Calculated properties

* GeZnO₂ (P3m1): vdW-DF-C09 V/N 14 Å³ per atom
* ZnSn2O5 (Cmcm): rigid-ion Morse (force field) V/N 13 Å³ per atom
* W₂TiRuO₈ (P2/m), +1% (001) biaxial strain: PBE V/N 11 Å³ per atom
* ordered HfGe₀.₅Si₀.₅O₄ (I-4): PBE V/N 10 Å³ per atom
* LiCuIn₂Te₄ (I-4): PBEsol V/N 31 Å³ per atom
* hexagonal-diamond germanium (P6₃/mmc): AM05 V/N 23 Å³ per atom; vs lab value: Ge (Fd-3m): volume = 22.63 Å³/atom (diffraction)
* Hf₂NbN₃ (I4/mmm), -1.2% uniaxial deformation along [001]: MACE-MPA-0 (machine-learned potential) V/N 11 Å³ per atom
* Fe₅Co₂MnNi₂ (P4/mmm), -2% uniaxial deformation along [100]: PBEsol V/N 11 Å³ per atom
* PtPdTe4 (C2/m), -0.8% biaxial strain in the (001) plane: PBEsol V/N 24 Å³ per atom
* Sr₂ZrRuO₆ (C2/m), -0.75% uniaxial deformation along [100]: PBEsol V/N 13 Å³ per atom
* gamma-copper(I) bromide: PBEsol V/N 22 Å³ per atom; vs lab value: volume = 23.09 Å³/atom (diffraction)
* ordered NiGe₀.₂₅Si₀.₇₅ (Pm), +1.5% (001) biaxial strain: PET-OMat-S (machine-learned potential) V/N 13 Å³ per atom
* ZrTaCu2 (Pmma): EAM (force field) (remark: doubtful: it relaxed to a cell whose proportions differ from the given one's by over 8%) V/N 15 Å³ per atom
* Hf₃Nb₅C₂N₆ (Amm2): PBE V/N 11 Å³ per atom
* ordered Sn₀.₃Si₀.₂Ge₀.₅ (R3m): PBE V/N 27 Å³ per atom
* MgNiO₂ (Fd-3m): PBE V/N 9 Å³ per atom
* Ta₄V₃C₇ (R-3m): PBE V/N 10 Å³ per atom
* Cd₂Ge₂N₃Br₃ (R3): PBEsol V/N 18 Å³ per atom
* cubic perovskite TaAgO₃: MACE-MPA-0 (machine-learned potential) V/N 14 Å³ per atom; vs lab value: TaAgO3 (R3c): volume = 12.10 Å³/atom (diffraction)
* WCoNi2Si8 (P2/m): MS2 V/N 14 Å³ per atom
* ordered Ge₀.₈₁₂₅Si₀.₁₈₇₅ (Cm), -0.5% uniaxial deformation along [010]: GFN1-xTB (tight binding) V/N 24 Å³ per atom
* B2 LuIr (Pm-3m), -0.5% biaxial strain in the (001) plane: PET-OMat-S (machine-learned potential) V/N 19 Å³ per atom; vs lab value: unstrained LuIr (Pm-3m): volume = 18.50 Å³/atom (diffraction)
* AgAl (Cmmm), P = 5 GPa: EAM (force field) (remark: doubtful: it relaxed to a cell whose proportions differ from the given one's by over 8%) V/N 17 Å³ per atom; vs lab value: AgAl (R-3m) at ambient pressure: volume = 17.18 Å³/atom (diffraction)
* ordered Ge₂.₅Sn₀.₅N₄ (Pm), +1% (100) biaxial strain: PBE V/N 14 Å³ per atom